First-principles data

Crystal  Space group  System  observed  Method  Mean atomic volume [Å3/atom]
Ni2InSb  Fm-3m, cubic  under an applied pressure of 2 GPa  -  PBE  16.2
CdHgZn2S4  Cm, monoclinic  -  -  PBE  23.2
Ge5SiN8  I-4, tetragonal  -  -  r2SCAN  11.0
NiAs-type NiTe  P63/mmc  -  volume = 18.15 Å³/atom (diffraction)  PBE  18.6
HfZrTi2O8  Pm  -1.5% uniaxial strain along [010]  -  PBEsol  10.5
hcp platinum  -  -  Pt (Fm-3m): volume = 15.09 Å³/atom (diffraction)  MACE-MPA-0 (machine-learned potential)  15.9
W3MoS8  Pmm2, orthorhombic  (010)-plane biaxial strain: -0.8%  -  PBE+D3(BJ)  17.2
CaMg2Sb2  P-3m1, trigonal  -  volume = 28.51 Å³/atom (diffraction)  PBEsol  27.7
D022 NbPd3  I4/mmm  -1.6% biaxial strain in the (100) plane  unstrained NbPd3 (I4/mmm): volume = 14.90 Å³/atom (diffraction)  PET-OMat-S (machine-learned potential)  15.5
InGaSSe  R3m, rhombohedral  uniaxially strained by +1.5% along [11-20]  -  MACE-MPA-0+D3(BJ) (machine-learned potential)  26.4
iron diboride (FeB2)  P6/mmm, hexagonal  -  volume = 8.12 Å³/atom (diffraction)  PBEsol  7.1
Pt3NiGeSi3  Pm  -  -  PBEsol  14.5
Ir2Pd2GeSi3  Pm  -  -  PET-OMat-S (machine-learned potential)  15.3
BiGaO3  C2/m, monoclinic  -  -  PBEsol  14.3
MgPr2Ni9  R3m  -  -  PBE  14.4
W2AuAl5  P4/mmm, tetragonal  -  -  PET-OMAD-S (machine-learned potential)  15.3
RhCu  P3m1, trigonal  -  -  PBEsol  12.7
NiZr  Pm-3m  -  NiZr (Cmcm): volume = 16.65 Å³/atom (diffraction)  PET-MAD-S 1.6 (machine-learned potential)  16.3
LuOs3B2  P6/mmm  -  volume = 13.16 Å³/atom (diffraction)  PBEsol  13.0
LaCo2B2  I4/mmm, tetragonal  -  -  PBEsol  12.9
Zn2SSe  P3m1, trigonal  -  -  LDA+U  20.3
TaVO5  Pm  -  TaVO5 (Pnma): volume = 16.19 Å³/atom (diffraction)  PBE  12.9
cubic hafnium oxide  Fm-3m, cubic  under an applied pressure of 6 GPa  HfO2 (Fm-3m) at ambient pressure: volume = 11.15 Å³/atom (diffraction)  r2SCAN  10.6
Ir2CoNi5Si8  Pm  -  -  PBE  12.8
Sr2ZrPbO6  P4/mmm  -  -  SevenNet-l3i5 (machine-learned potential)  15.2
GaSc5N6  Amm2, orthorhombic  (001)-plane biaxial strain: -1%  -  r2SCAN  13.0
scandium aluminate (ScAlO3)  Cm, monoclinic  uniaxially strained by -1.6% along [100]  unstrained ScAlO3 (Pnma): volume = 9.30 Å³/atom (293 K, diffraction)  r2SCAN  10.7
Ti2TaNbAl12  Pmmm, orthorhombic  uniaxially strained by +2% along [100]  -  r2SCAN  15.8
W7Mo  P-4m2  -  -  PET-OMAD-S (machine-learned potential)  15.9
vanadium nitride (VN)  Fm-3m, cubic  under an applied pressure of 10 GPa  VN (Fm-3m) at ambient pressure: volume = 8.79 Å³/atom (diffraction)  PET-OMAD-S (machine-learned potential)  8.2
MnCoAs  P4/nmm  -  -  PET-OMat-S (machine-learned potential)  13.3
cubic boron phosphide  -  (001)-plane biaxial strain: +2.4%  unstrained BP (F-43m): volume = 11.77 Å³/atom (diffraction)  PW91  12.2